Computed values

| Crystal | Symmetry | System | Theory | Remark | Result | measured |
|---|---|---|---|---|---|---|
| ordered Si0.5Ge0.5 | Pmma | +3% biaxial strain in (010), no Poisson relaxation | LDA | without LO-TO splitting | highest phonon wavenumber at q = 0 (without LO–TO splitting) 448 cm⁻¹ | Si0.5Ge0.5 (diamond-type random alloy, Fd-3m): highest zone-centre phonon 490 cm⁻¹ (film, 300 K, Raman scattering) |
| O9Pb3TiZr2 | Cmmm | under 6 GPa | PBEsol | doubtful | harmonic mean of the directional hole effective masses 0.455 m_0 | - |
| SiO2 | C2/c | +1.6% biaxial strain in the (010) plane | PBEsol | doubtful | harmonic mean of the directional hole effective masses 2.330 m_0 | - |
| hexagonal diamond (C) | - | - | r2SCAN | - | volume 6 Å^3/atom | volume 5.56 Å³/atom (diffraction) |